First-principles data

stannite SnHgCu2S4, tin-site bismuth, on 1 of 4 sublattice sites by DFT-PBE → cell length a 5.656 Å, c lattice constant 11.16 Å, ⟨dNN⟩ (dopant site, 4-fold coordination) 2.669 Å, lattice volume change on a per-atom basis 1.437 %
rhombohedral B2NP(11-20) surface in R3m, No. 160, thickness t = 8.7 Å by DFT (LDA) → valence band maximum below the vacuum level 5.06 eV
cubic CuS2 (copper sulfide) in Pa-3, No. 205, neutral sulfur vacancy, cell size N_atoms = 24 by DFT (LDA) → electronic DOS in a window of about ±0.4 eV centered on the Fermi energy 0.525 states/eV per atom
K4HfCS6 in Imm2 by DFT-r2SCAN → volume per atom 28.9 Å³/atom
half-Heusler SnCuMg(110) surface, thickness t = 6.5 Å by DFT-PBEsol (remark: doubtful) → electronic DOS in a window of about ±0.2 eV centered on the Fermi energy 0.418 states/eV per atom
orthorhombic Sc3AlN4 (scandium aluminum nitride) in Cmmm, No. 65, nitrogen-site sulfur (next to 1 Al and 5 Sc), on 1 of 16 sublattice sites by DFT-r2SCAN → cell length a 6.299 Å, unit-cell parameter b 8.914 Å, c lattice constant 3.158 Å, ⟨dNN⟩ (dopant site, 6-fold coordination) 2.390 Å, lattice volume change on a per-atom basis 3.414 %
NbWS4 (niobium tungsten sulfide), sulfur-site phosphorus (next to 1 Nb and 2 W) in a sheet, doped with 4.17% phosphorus by DFT-PBE → electronic DOS in a window of about ±0.4 eV centered on the Fermi energy 0.474 states/eV per atom
rhombohedral CaAl2SnO6 (calcium aluminum tin oxide) in R-3, No. 148 by DFT-PBEsol → density 4.130 g/cm^3, average nearest-neighbor distance ⟨dNN⟩ 1.955 Å, cell length a 5.082 Å, c lattice constant 16.65 Å, average bond length from Al to its 3 closest atoms 1.888 Å
Mn2GaSi in Pmn21, (100) surface, 3.8 Å film by DFT-PBE → work function φ 4.48 eV
4H-Cu(0001) surface in P63/mmc, No. 194, thickness t = 6.2 Å by MS2 (remark: doubtful: the k-mesh, or the interpolation on it, may be too coarse) → work function φ 4.86 eV; vs experiment: Cu (Fm-3m): work function 4.7 eV (photoelectric)
orthorhombic MgCdBr2I2 in Pmm2, No. 25 by DFT (LDA) → calculated width of the largest electronic gap close to EF 1.981 eV, calculated occupied-unoccupied gap 1.981 eV
CaAl4O7 in C2/c by MACE-MPA-0+D3(BJ) (machine-learned potential) → volume per atom 12.6 Å³/atom; vs experiment: volume 12.40 Å³/atom (diffraction)
monoclinic ScLuSi2O7 in C2, No. 5, neutral silicon vacancy, 33-atom supercell, referenced to the pure elements by DFT-r2SCAN (remark: doubtful: it includes the strain energy of another functional's geometry) → formation energy E_f 15.86 eV
SnGe2SeTe2 in P3m1, (11-20) surface, 4.2 Å film by DFT-HSE06 → EA 3.83 eV
B2 MgSc in Pm-3m by DFT (LDA) → electronic DOS in a window of about ±0.4 eV centered on the Fermi energy 1.157 states/eV per atom
rocksalt NbC(001) surface in Fm-3m, No. 225, thickness t = 17.9 Å by DFT-PBE → work function φ 3.68 eV; vs experiment: NbC (Fm-3m): work function 4.02 eV (298 K)
hexagonal Li2Ba2CS(11-20) surface in P-6m2, No. 187, thickness t = 8.3 Å by DFT-PBEsol → surface energy per unit area 0.50 J/m²
Zr6MnTe2 in P31m, neutral Mn-on-Zr antisite (13-fold site), 27-atom cell by DFT-PBE → electronic DOS in a window of about ±0.4 eV centered on the Fermi energy 0.871 states/eV per atom, spin polarization P close to the Fermi level -6.33 %, total magnetic moment per cell 8.023 μ_B, maximum local spin moment 3.732 μ_B
Ga2In4TeSe5, freestanding sheet by DFT-PBE → EA 4.33 eV
trigonal Ir-Co-Ni compound IrCo3Ni2(10-10) surface in P-3m1, No. 164, thickness t = 6.6 Å by DFT-PBEsol → net spin moment 1.11 Bohr magnetons per atom
fcc Hf, neutral vacancy, 27-atom supercell, referenced to the pure elements by MACE-MPA-0 (machine-learned potential) → formation energy E_f 2.17 eV; vs experiment: Hf (α (hcp), P63/mmc): vacancy formation energy 2.45 eV
trigonal WSTe in P-3m1, No. 164, tellurium-site iodine, -2.25% biaxial strain in the (0001) plane (indexed on the ordered cell), 1 in 8 by DFT (LDA) (remark: doubtful: it includes the strain energy of another functional's geometry) → energy of substitution 0.81 eV
rocksalt LuS(110) surface in Fm-3m, No. 225, thickness t = 9.4 Å by DFT-PBEsol → average nearest-neighbor distance ⟨dNN⟩ 2.613 Å, z_max − z_min of the slab's atomic positions 7.668 Å, minimum interatomic distance 2.553 Å
monoclinic HfZrNbTe6 (hafnium zirconium niobium telluride) in Cm, No. 8, freestanding sheet, 1 monolayer by DFT-PBE → work function φ 4.63 eV
CdHg5Te6 in P1 by DFT-PBEsol → volume per atom 30.0 Å³/atom
rhombohedral In4Ca4SbAs3 in R3m, No. 160, neutral antimony on the calcium site (site 1 of 2), 24-atom supercell, referenced to the pure elements by DFT-PBEsol → formation energy E_f 2.53 eV
zinc-blende AlP in F-43m, (110) surface, 9.7 Å film by HSEsol → valence band maximum below the vacuum level 6.23 eV
trigonal Mg-Al compound MgAl2(11-20) surface in P-3m1, No. 164, thickness t = 7.4 Å by vdW-DF-C09 → calculated energy band gap 0.00 eV
SnSe (tin selenide), slab cut parallel to the (110) plane, thickness: approx. 11 Å by DFT-HSE06 → calculated energy band gap 0.00 eV
rhombohedral BiAgPCl in R3m, No. 160, freestanding sheet, 2 monolayers by r2SCAN+D3(BJ) → average nearest-neighbor distance ⟨dNN⟩ 2.649 Å, z_max − z_min of the atomic positions 12.12 Å, avg. interlayer spacing 7.512 Å
tetragonal Ca2ZnN2 (calcium zinc nitride) in I4/mmm, No. 139 by PET-OMat-S (machine-learned potential) → volume per atom 16.4 Å³/atom; vs experiment: volume 16.26 Å³/atom (diffraction)
Ge(001) surface, 17.1-Å-thick slab passivated with hydrogen by DFT-PBE → valence band maximum below the vacuum level 4.53 eV